First-principles data

DFT-r2SCAN predicts that RbO (Fm-3m, no. 225) has a density of states within about 0.2 eV of the Fermi energy of 3.717 states/eV per atom, an avg. Fermi velocity vF of 1.258 10⁵ m/s and a total energy with respect to the P-62m structure of 691.2 meV atom⁻¹.

DFT-r2SCAN gives P-Ti3AlC a density of states within about 0.2 eV of the Fermi energy of 0.565 states/eV per atom.

RPBE gives ZrTi3Si4 (Pm) (+2.25% shear strain between [001] and [010]) a density of states within about 0.2 eV of the Fermi energy of 0.326 states/eV per atom, an E_strained − E_unstrained of 3.408 meV atom⁻¹ and a shear stress τ of 3.044 GPa.

r²SCAN+SOC predicts that ZrTiSn2 (Pmn2_1, no. 31) has a density of states within about 0.2 eV of the Fermi energy of 0.368 states/eV per atom.

DFT-r2SCAN gives HfTi4N5 (I4/m, no. 87) (ε_biax = -4.5% in the (100) plane, all other strains zero) a density of states within about 0.2 eV of the Fermi energy of 0.385 states/eV per atom, an E_strained − E_unstrained of 105.4 meV atom⁻¹ and a half-trace of the in-plane stress tensor (compression negative) of -42.07 GPa.

PW91 predicts that AuInSn (Cm, no. 8) (+1% (001) biaxial strain) has a density of states within about 0.2 eV of the Fermi energy of 0.326 states/eV per atom.

LDA+SOC gives Ga4C (P-43m, no. 215) (under an applied pressure of 6 GPa) a density of states within about 0.2 eV of the Fermi energy of 0.306 states/eV per atom.

DFT-r2SCAN predicts that La2PtAlSn2 (Imm2) has a density of states within about 0.2 eV of the Fermi energy of 0.589 states/eV per atom.

rev-vdW-DF2 gives In2SbBr (P-6m2, no. 187) a density of states within about 0.2 eV of the Fermi energy of 0.301 states/eV per atom.

DFT-PBEsol gives TiWAl6 (C2/m) (+3% uniaxial strain along [010]) a density of states within about 0.2 eV of the Fermi energy of 0.373 states/eV per atom, an E_strained − E_unstrained of 7.775 meV atom⁻¹ and a tension-positive uniaxial stress of 5.302 GPa.

DFT-r2SCAN gives theta-TaN (P-6m2) (+2.4% uniaxial strain along [0001]) a density of states within about 0.2 eV of the Fermi energy of 0.027 states/eV per atom, an E_strained − E_unstrained of 15.09 meV atom⁻¹ and a tension-positive uniaxial stress of 18.45 GPa.

LDA (VWN) gives Co2Pt2SiGe (P3m1, no. 156) a density of states within about 0.2 eV of the Fermi energy of 0.725 states/eV per atom, a DOS spin polarization near EF of -32.42 % and a highest spin moment of any atom of 0.607 μ_B.

DFT (LDA) gives Pd2Ni2GeSi3 (Pm) a density of states within about 0.2 eV of the Fermi energy of 0.247 states/eV per atom.

WC gives fcc Au a density of states within about 0.2 eV of the Fermi energy of 0.295 states/eV per atom and an avg. Fermi velocity vF of 13.09 10⁵ m/s.

DFT-PBEsol gives HfTiC2 (C2/m, no. 12) (+1.2% (100) biaxial strain) a density of states within about 0.2 eV of the Fermi energy of 0.150 states/eV per atom, an E_strained − E_unstrained of 5.065 meV atom⁻¹ and a half-trace of the in-plane stress tensor (compression negative) of 6.092 GPa.

optB88-vdW predicts that CoAg (P3m1, no. 156) has a density of states within about 0.2 eV of the Fermi energy of 0.619 states/eV per atom, an avg. Fermi velocity vF of 4.514 10⁵ m/s, a DOS spin polarization near EF of -51.22 % and a highest spin moment of any atom of 1.661 μ_B.

DFT (LDA) predicts that Zr4C3 (R-3m, no. 166) has a density of states within about 0.2 eV of the Fermi energy of 0.428 states/eV per atom.

DFT-r2SCAN predicts that Ba2FeSnO6 (P4/mmm, no. 123) (remark: doubtful) has a density of states within about 0.2 eV of the Fermi energy of 0.077 states/eV per atom and a DOS spin polarization near EF of 67.29 %.

WC predicts that TiTaSi2 (Pmm2, no. 25) has a density of states within about 0.2 eV of the Fermi energy of 0.415 states/eV per atom and an avg. Fermi velocity vF of 6.093 10⁵ m/s.

DFT-PBEsol predicts that L12 Pt3Mn (Pm-3m) has a density of states within about 0.2 eV of the Fermi energy of 0.816 states/eV per atom, a DOS spin polarization near EF of 29.72 % and a highest spin moment of any atom of 3.698 μ_B. As measured, it has an ordered moment of 3.72 μB (for Mn, Mn site, incompletely ordered alloy, polarized neutron diffraction).

DFT-PBEsol predicts that a sheet of RuFeBr6 (+0.8% biaxial strain in its plane) (remark: doubtful) has a density of states within about 0.2 eV of the Fermi energy of 1.216 states/eV per atom, a DOS spin polarization near EF of 23.50 %, a highest spin moment of any atom of 3.568 μ_B, an E_strained − E_unstrained of 0.277 meV atom⁻¹ and a mean normal membrane stress (tension positive) of 0.227 N/m.

DFT-PBE gives CrTiS4 (Cmmm, no. 65) a density of states within about 0.2 eV of the Fermi energy of 0.415 states/eV per atom, a DOS spin polarization near EF of 73.63 % and a highest spin moment of any atom of 2.293 μ_B.

DFT-r2SCAN gives In5Bi (R-3m, no. 166) a density of states within about 0.2 eV of the Fermi energy of 0.271 states/eV per atom.

DFT-PBEsol predicts that L12 Fe3Pt (Pm-3m) (+2% uniaxial strain along [001], other dimensions held) has a density of states within about 0.2 eV of the Fermi energy of 1.122 states/eV per atom, a DOS spin polarization near EF of -47.69 %, a highest spin moment of any atom of 2.616 μ_B, an E_strained − E_unstrained of 2.687 meV atom⁻¹ and a tension-positive uniaxial stress of 3.247 GPa. In experiments on unstrained Fe3Pt (Pm-3m), the ordered moment is 2.7 μB (for Fe).

DFT (LDA) gives ReSSe (P-3m1, no. 164) a density of states within about 0.2 eV of the Fermi energy of 0.627 states/eV per atom.

DFT-PBE gives MoReS6 (P4/m, no. 83) (under an applied pressure of 6 GPa) a density of states within about 0.2 eV of the Fermi energy of 0.340 states/eV per atom.

DFT-r2SCAN gives Ba2GaSbO6 (P4/mmm) (on the lattice of Ba2InSbO6) (remark: doubtful) a density of states within about 0.2 eV of the Fermi energy of 0.011 states/eV per atom.

rVV10 predicts that VReTe4 (P-6m2, no. 187) (under an applied pressure of 0.5 GPa) has a density of states within about 0.2 eV of the Fermi energy of 0.677 states/eV per atom, a DOS spin polarization near EF of -25.31 % and a highest spin moment of any atom of 0.782 μ_B.

DFT-PBEsol predicts that Nb2Se5 (C2/m, no. 12) (lattice parameters set to Nb2S5 values) has a density of states within about 0.2 eV of the Fermi energy of 0.348 states/eV per atom.

vdW-DF-cx gives Co (Fm-3m, no. 225) a density of states within about 0.2 eV of the Fermi energy of 1.157 states/eV per atom, an avg. Fermi velocity vF of 3.695 10⁵ m/s, a DOS spin polarization near EF of -74.01 %, a G_Hill of 112.0 GPa, a Young's modulus E in the Hill approximation of 289.4 GPa and a c11 of 319.3 GPa. When it is measured, the Young's modulus is 199.7 GPa (β (fcc), 298 K) and the C11 is 225 GPa (298 K). When Co (ε, hexagonal, P63/mmc) is measured, the shear modulus is 76 GPa.

AM05 predicts that LiHg6Cd (P4/mmm, no. 123) has a density of states within about 0.2 eV of the Fermi energy of 0.276 states/eV per atom.

DFT-PBEsol predicts that In2O (Pn-3m, no. 224) has a density of states within about 0.2 eV of the Fermi energy of 0.506 states/eV per atom, a c11 of 68.72 GPa, a c12 of 45.27 GPa and a c44 of -13.74 GPa.